[GGA-PBEsol] Al4As3BSb2 (space group No. 160), pressurized to 2 GPa: volume = 22.8 Å³ per atom
[WC] LiAuSn (space group P63/mmc): density of states within about 0.2 eV of the Fermi level = 0.232 states/eV per atom
[r2SCAN+D3(BJ)+SOC] stannite CdCu2Se4Sn (space group No. 121), uniaxial strain ε = +3% along [001]: calculated band gap = 0.00 eV [expt.: unstrained CdCu2Se4Sn (I-42m): band gap 0.89 eV]
[PET-OMAD-S (machine-learned potential)] RhTeY (space group No. 216): energy of formation = -1.12 eV per atom
[GGA-PBEsol] Cd3ZnSe4 (space group R3m), at 1 GPa: volume = 26.2 Å³ per atom
[LDA] Ni6Ge2Si (space group P-62m), +1% biaxial strain in the (0001) plane: density of states within about 0.2 eV of the Fermi level = 0.351 states/eV per atom
[PET-OMAD-S (machine-learned potential)] CuGaMg2S4 (space group No. 121): shear modulus (Hill average) = 24.07 GPa, Young's modulus (Hill average) = 64.56 GPa, elastic constant C11 = 86.21 GPa, elastic constant C12 = 58.13 GPa, elastic constant C13 = 57.80 GPa, elastic constant C33 = 90.93 GPa
[GGA-PBEsol] Br6HfNa2 (space group No. 12): lowest optical phonon at the zone centre (negative if imaginary) = 32.48 cm⁻¹, mean electronic relative permittivity = 3.556, long-wavelength refractive index (mean over directions) = 1.886
[LDA] Si2TiZr2 (space group No. 127), lattice parameters set to TiTa2Si2 values: calculated band gap = 0.00 eV
[GGA-PBEsol] AgInO5Zn3 (space group No. 1): density = 6.242 g/cm³, mean distance to the nearest neighbour = 1.996 Å, lattice constant a = 5.421 Å, lattice constant b = 5.808 Å, lattice constant c = 8.904 Å, mean distance from the O site to its 4 nearest neighbours = 2.063 Å
[GGA-PBEsol] MoNb4Ta (space group No. 164) (remark: without LO-TO splitting): top optical phonon = 233 cm⁻¹
[PBEsol+D3(BJ)] RbAuTeSe2 (space group C2/c) (remark: doubtful: the gap is so narrow that the bands may be inverted): mean electron mass = 0.18 electron masses